Computed values

Task: estimate the PBE+D3 result for cubic perovskite CdCsCl₃ (biaxially strained by +3% in the (001) plane).
Answer: volume 31.0 Å^3/atom
Experimentally, unstrained CdCsCl3 (Pm-3m) has a volume of 28.12 Å³/atom (diffraction).

Task: estimate the PBEsol result for a freestanding sheet of In₂Sb₂Se₃Te₃ (lattice parameters set to Bi₂Sb₂Se₃Te₃ values).
Answer: mean distance to the closest neighbouring atom 2.850 Å, geometric thickness (center to center of the outermost atoms) 6.771 Å and average distance from the In site to its 6 nearest neighbors 2.901 Å

Q: What does LDA give for monoclinic AsSbSe₂Te [#10]?
A: The formation energy from the elements is -0.12 eV/atom.

Q: What does PBEsol give for orthorhombic NbTlPb₂O₆ [#38]?
A: The volume is 15.3 Å^3/atom.

Task: estimate the r²SCAN result for zinc-blende BiIn (remark: doubtful).
Answer: average DOS within approximately ±0.2 eV of the Fermi level 0.038 states/eV per atom

Q: What does r2SCAN+D4 give for rhombohedral perovskite AlBiO₃ (biaxially strained by -1.5% in the (0001) plane)?
A: The volume is 10.6 Å^3/atom.

Q: What does GFN1-xTB (tight binding) give for Pb6HgZnSe8 [P2/m]?
A: The volume is 25.1 Å^3/atom.

Task: estimate the PBE+U result for tetragonal MnHfPb₂O₆ [#99].
Answer: total magnetic moment per atom 0.30 μB/atom

Q: What does PET-OMat-S+D3(BJ) (machine-learned potential) give for trigonal SnGeSSe₃ [#156] (biaxially strained by -1.6% in the (0001) plane)?
A: The E(ε) − E(0) is 5.117 meV per atom and the half-trace of the in-plane stress tensor (compression negative) is -2.155 GPa.

Q: What does PBE give for cubic Laves phase LuCo2 [Fd-3m]?
A: The volume is 14.8 Å^3/atom.
As measured, LuCo2 (Fd-3m) has a volume of 15.06 Å³/atom (diffraction).

Q: What does LDA give for orthorhombic NiSi [#59] (biaxially strained by +1.2% in the (010) plane)?
A: The volume is 11.1 Å^3/atom.
Experimentally, unstrained NiSi (Pnma) has a volume of 12.15 Å³/atom (diffraction).

Task: estimate the PBE result for monoclinic PbZn₃SSe₂Te [#6] (remark: doubtful).
Answer: conduction-band effective mass 0.18 m_0

Task: estimate the PBEsol result for monoclinic MnCd₂Te₃ [#8] (+1% axial strain in the [010] direction).
Answer: volume 32.3 Å^3/atom

Task: estimate the PBEsol0 result for rhombohedral HgZn₃SeTe₃ [#160].
Answer: theoretical smallest direct gap 1.324 eV

Q: What does r²SCAN give for tetragonal K2SnBr6 [P4/mnc]?
A: The ΔE relative to Fm3̄m is -9.82 meV per atom.

Task: estimate the PBE result for orthorhombic SnMgO₂ [#74] (ordered, space group Imma).
Answer: volume 17.9 Å^3/atom